We ran optB88-vdW on TlSiP (space group R3m) and found that its volume is 25.7 Å³/atom.

We ran EAM (force field) on Pt7Pd (space group No. 225) (biaxially strained by +0.75% in the (001) plane) and found that its volume is 15.0 Å³/atom.

When alpha-bismuth(III) selenide (uniaxial [11-20] strain of +1%) is calculated with r²SCAN+D3(BJ), the volume is 29.1 Å³/atom. Measurements on unstrained Bi2Se3 (R-3m) find a volume of 28.38 Å³/atom (diffraction).

We ran DFT (PBEsol) on Pt3Pd4Cu (space group No. 139) (under 15 GPa pressure) and found that its volume is 13.6 Å³/atom.